Calculated properties

formula & symmetry & case & functional & remark & result & experiment \\
\hline
low quartz (silicon dioxide) & - & - & PBEsol & - & unit-cell parameter a 4.958 Å; unit cell dimension c 5.452 Å; crystal density 2.579 g cm⁻³; mean nearest-neighbor separation 1.621 Å; Si–neighbour distance averaged over the 4 closest atoms 1.623 Å & a = 4.91, c = 5.41 Å (α-quartz), density = 2.65 g/cm³ (α-quartz (low quartz)) \\
ilmenite-type LiNbO3 & R-3 & (0001) surface, 14.2 Å film & PBEsol & - & ionization potential 6.74 eV & - \\
ordered Zr$_{0.5}$Ti$_{0.5}$O$_{2}$ & #119 & neutral zirconium vacancy (V$_{Zr}$), 30-atom host supercell & PBE & doubtful & highest spin magnetic moment among all atomic sites 0.982 Bohr magnetons & - \\
ZrTi$_{2}$NbN$_{4}$ & #160 & - & PBEsol & - & unit-cell parameter a 3.065 Å; unit cell dimension c 30.13 Å; crystal density 6.825 g cm⁻³; mean nearest-neighbor separation 2.151 Å; shortest interatomic contact 2.107 Å & - \\
Y$_{3}$AlO$_{6}$ & #36 & - & PBE & doubtful: it includes the strain energy of another functional's geometry & heat of formation -3.44 eV per atom & - \\
ordered Na$_{0.5}$Li$_{0.5}$NO$_{3}$ & #148 & - & PBE & - & unit-cell parameter a 4.938 Å; unit cell dimension c 16.25 Å & - \\
wurtzite magnesium telluride & #186 & neutral magnesium vacancy (V$_{Mg}$), 36-atom host supercell & PBE+D3(BJ) & - & highest spin magnetic moment among all atomic sites 0.365 Bohr magnetons & - \\
ordered SnTe$_{0.75}$S$_{0.25}$ & #221 & - & LDA (VWN) & doubtful: it includes the strain energy of another functional's geometry & mixing enthalpy with respect to Fm$\bar{3}$m SnTe and Fm$\bar{3}$m SnS 60.78 meV per atom & - \\
NaTlGeF$_{6}$ & #216 & (110) surface, thickness t = 11.7 Å & PBEsol & - & mean nearest-neighbor separation 1.969 Å; separation of the film's two opposite outermost atomic planes 11.41 Å; shortest interatomic contact 1.798 Å & - \\
chromium(III) oxychloride & #59 & - & HSE06 & - & calculated band gap E$_{g}$ 3.26 eV & band gap = 3.2 eV \\
Sc2GaN3 & Immm & (010) surface, 8.9 Å film & PBEsol & - & mean nearest-neighbor separation 2.150 Å; separation of the film's two opposite outermost atomic planes 6.734 Å; shortest interatomic contact 2.122 Å & - \\
CdAlInO$_{4}$ & #74 & - & MACE-MPA-0 (machine-learned potential) & - & V/N 12.5 A^3/atom & - \\
tungsten disulphide & - & neutral tungsten vacancy (V$_{W}$) in a sheet, 36-atom host supercell & PBEsol & - & EA 5.39 eV & - \\
ScZnAlO$_{4}$ & #160 & (11$\bar{2}$0) surface, thickness t = 8.1 Å & PBEsol & - & ionization potential 4.96 eV & - \\
SrPbCl$_{4}$ & - & thin film exposing the (11$\bar{2}$0) face, slab thickness ca. 8 Å, Miller indices {110} in the underlying cubic lattice, Ca substitution at the outermost Pb positions & PBE & - & ionization potential 6.12 eV & - \\
Y2ScInGa2N6 & Cm & - & PBEsol & - & V/N 12.1 A^3/atom & - \\
Sb2SSeTe & R3m & - & PBE+D2 & doubtful: it includes the strain energy of another functional's geometry & heat of formation -0.22 eV per atom & - \\
Zn$_{3}$SnTe$_{4}$ & #221 & - & LDA (VWN) & doubtful: it includes the strain energy of another functional's geometry & mixing enthalpy with respect to Fm$\bar{3}$m SnTe and Fm$\bar{3}$m ZnTe 35.03 meV per atom & - \\
PbSnSSe & #160 & (11$\bar{2}$0) surface, thickness t = 8.5 Å & PBE & - & calculated band gap E$_{g}$ 1.05 eV & - \\
3R-MoS2 & R3m & - & HSE06@PBE & - & calculated band gap E$_{g}$ 1.38 eV & - \\
α-GeSe & Pnma & sheet, 3 layers & PBE & - & calculated band gap E$_{g}$ 0.90 eV & GeSe (Pnma): band gap = 1.26 eV (nanostructure, 4 layers, diffuse reflectance) \\
RuCoSi$_{2}$ & #123 & (110) surface, thickness t = 6.1 Å & vdW-DF-cx & doubtful: it includes the strain energy of another functional's geometry & surface energy σ 1.67 J/m^2 & - \\
L12 Cu$_{3}$Au & - & (111) surface, thickness t = 4.3 Å & PBEsol & doubtful: the k-mesh, or the interpolation on it, may be too coarse & near-Fermi-level density of states (DOS, window half-width ≈ 0.2 eV) 0.320 states/eV per atom & - \\
ordered InSbTe$_{2.5}$Se$_{0.5}$ & - & two-dimensional crystal & PBEsol & - & ΔE$_{mix}$ vs. isostructural 2D InSbSe$_{3}$ and 2D InSbTe$_{3}$ 5.977 meV per atom & - \\
Mg$_{3}$Zn$_{2}$CdO$_{6}$ & #157 & - & HSEsol & - & calculated band gap E$_{g}$ 2.88 eV & - \\
TaOs$_{2}$Al & #225 & (110) surface, thickness t = 8.7 Å & PBEsol & - & surface energy σ 3.10 J/m^2 & - \\
Bi$_{4}$Sb$_{2}$Te$_{9}$ & #2 & - & r²SCAN+rVV10 & - & unit-cell parameter a 4.352 Å; lattice parameter b 10.77 Å; unit cell dimension c 11.54 Å & - \\
Li$_{2}$Mg & #63 & (100) surface, thickness t = 4.9 Å & PBE+D3(BJ) & - & work function φ 2.93 eV & - \\
B2 BeCo & - & iron-for-beryllium substitution (Fe$_{Be}$), substitution level 1/16 & PBE & doubtful & near-Fermi-level density of states (DOS, window half-width ≈ 0.4 eV) 0.885 states/eV per atom; spin polarization P close to the Fermi level -27.41 %; total spin magnetic moment of the cell 7.378 Bohr magnetons; highest spin magnetic moment among all atomic sites 2.120 Bohr magnetons & - \\
MgHgSeTe & P3m1 & neutral O interstitial, 36-atom cell & PBEsol & - & maximum host-atom displacement Δr$_{max}$ 1.027 Å & - \\
ordered BiSbSe$_{1.5}$Te$_{1.5}$ & #8 & two-dimensional crystal, 2 monolayers & HSE06@PBE & - & calculated band gap E$_{g}$ 0.79 eV & - \\
In$_{2}$AlSb$_{3}$ & #156 & (11$\bar{2}$0) surface, thickness t = 4.5 Å & PBE & doubtful: it includes the strain energy of another functional's geometry & surface energy σ 0.35 J/m^2 & - \\